First-principles data

GGA-PBE run on rhombohedral TaCo₃ (R-3m), under uniaxial strain of +1.5% in the [0001] direction finished: volume = 12.1 A^3/atom [measured: unstrained TaCo3 (R-3m): volume 12.21 Å³/atom (diffraction)]
r²SCAN run on chalcopyrite-type ZGP, -3% biaxial strain in (001), no Poisson relaxation finished: electron effective mass m* = 0.33 m_0
r²SCAN run on LiScS2 (R-3m), -2% biaxial strain in the (0001) plane finished: calculated electronic band gap = 1.68 eV
r²SCAN run on cubic boron monoarsenide finished: Poisson's ratio (Hill) = 0.136, H_V (empirical estimate) = 20.67 GPa, longitudinal acoustic velocity (polycrystalline average) = 7.907 km/s, polycrystalline transverse sound velocity = 5.134 km/s, Debye temperature Θ_D from the average sound velocity = 700.5 K [measured: Poisson's ratio 0.22 (cubic), microindentation hardness 19 GPa (sphalerite, approximate value), Debye temperature 800 K (zincblende)]
PET-OMat-S (machine-learned potential) run on monoclinic Ta₃Nb₂C₅ (C2/m), (001) biaxial strain, ε = -2.4% finished: volume = 11.0 A^3/atom
revPBE run on HfFe2 (Fd-3m) finished: E_form = -0.34 eV/atom
r²SCAN run on InGaP2 (P3m1), -4.5% biaxial strain in the (0001) plane, other dimensions held finished: lowest zone-center optical phonon frequency (negative if imaginary) = 40.40 cm^-1
GW (G₀W₀@PBE) run on tetragonal SrLaInO₄ (I4mm) finished: calculated electronic band gap = 4.43 eV